Calculated properties

## monoclinic YInAl<sub>6</sub>N<sub>8</sub> (No. 6)
GGA-PBEsol results
calculated largest energy gap near the Fermi level: 1.947 eV
calculated energy of the lowest unoccupied state relative to the highest occupied state: 1.947 eV

## monoclinic InGa<sub>5</sub>PAs<sub>5</sub> (No. 6)
HSE results
calculated largest energy gap near the Fermi level: 1.247 eV
calculated energy of the lowest unoccupied state relative to the highest occupied state: 1.247 eV

## Ca2Al2O5 (Ima2), Ag substituting for Ca, 1 in 8
GGA-PBEsol results
calculated largest energy gap near the Fermi level: 2.901 eV
calculated energy of the lowest unoccupied state relative to the highest occupied state: 0.313 eV

## Cs2BaSn2S4 (C2/m), neutral S vacancy (6-fold site), 27-atom cell
HSE results
calculated largest energy gap near the Fermi level: 1.006 eV
calculated energy of the lowest unoccupied state relative to the highest occupied state: 1.006 eV

## trigonal KAg<sub>2</sub>FeV<sub>2</sub>O<sub>8</sub> (No. 147)
HISS results
remark: not the ground state
calculated largest energy gap near the Fermi level: 3.872 eV
calculated energy of the lowest unoccupied state relative to the highest occupied state: 3.872 eV
largest single-site spin moment (m<sub>max</sub>): 4.272 μB
experiment: ordered moment = 3 μB (for Fe, 1.5 K, neutron powder diffraction)

## monoclinic Mg<sub>7</sub>AuC<sub>12</sub> (No. 8), large pair separation
AM05 results
calculated largest energy gap near the Fermi level: 0.732 eV
calculated energy of the lowest unoccupied state relative to the highest occupied state: 0.732 eV

## orthorhombic Cd<sub>3</sub>Hg<sub>3</sub>Zn<sub>2</sub>Se<sub>8</sub> (No. 35), V<sub>Hg</sub> (q = 0) (site 1 of 2), 32-atom supercell
HSE results
calculated largest energy gap near the Fermi level: 1.055 eV
calculated energy of the lowest unoccupied state relative to the highest occupied state: 0.000 eV

## tetragonal CsMg<sub>4</sub>P<sub>2</sub>As (No. 123)
PBEsol+D3 results
calculated largest energy gap near the Fermi level: 1.078 eV
calculated energy of the lowest unoccupied state relative to the highest occupied state: 1.078 eV

## monoclinic Zn<sub>7</sub>S<sub>4</sub>Se<sub>3</sub> (No. 8), V<sub>Se</sub> (q = 0) (site 1 of 3), 28-atom supercell
HLE16 results
calculated largest energy gap near the Fermi level: 2.298 eV
calculated energy of the lowest unoccupied state relative to the highest occupied state: 2.298 eV

## rhombohedral Zn<sub>3</sub>S<sub>2</sub>Te (No. 160), Al<sub>Zn</sub> (next to 3 S and 1 Te), 1 out of 12
HSE results
remark: doubtful: the run may have ended in a false, metastable or unconverged electronic or spin state
calculated largest energy gap near the Fermi level: 1.094 eV

## orthorhombic strontium zirconium oxide (No. 62), Ta<sub>Zr</sub>, 1 out of 8
optB88-vdW results
calculated largest energy gap near the Fermi level: 3.540 eV
calculated energy of the lowest unoccupied state relative to the highest occupied state: 0.000 eV

## triclinic Y<sub>6</sub>Sc<sub>6</sub>ON<sub>11</sub> (No. 2), closely spaced impurity pair
HSE results
calculated largest energy gap near the Fermi level: 1.045 eV
calculated energy of the lowest unoccupied state relative to the highest occupied state: 0.000 eV